Simulation summary

r²SCAN linear response, Monte Carlo predicts that TlFeO2 (Ima2) has an antiferromagnetic ordering temperature T_N from linear-response exchange parameters of 947 K.

In the lab, RbAu3Se2 (P-3m1) shows a volume of 28.17 Å³/atom (diffraction). DFT-r2SCAN predicts that RbAu₃Se₂ (P3̄m1) has a mean atomic volume of 29.7 Å³/atom.

Experimentally, K2Mg(CO3)2 (R-3m) has a bulk modulus of 57 GPa (single crystal, synchrotron single-crystal XRD in a diamond-anvil cell). DFT-r2SCAN gives potassium magnesium carbonate (K₂Mg(CO₃)₂) (R3̄m) (non-spin-polarized) a bulk elastic modulus of 64 GPa.

r²SCAN+U gives Na₅Mn₄O₁₀ (P1) a largest local moment of 3.25 Bohr magnetons, a magnetic polarization J of 0.00 T and an energy advantage of parallel spin alignment over the best alternative arrangement of -8 meV per magnetic atom.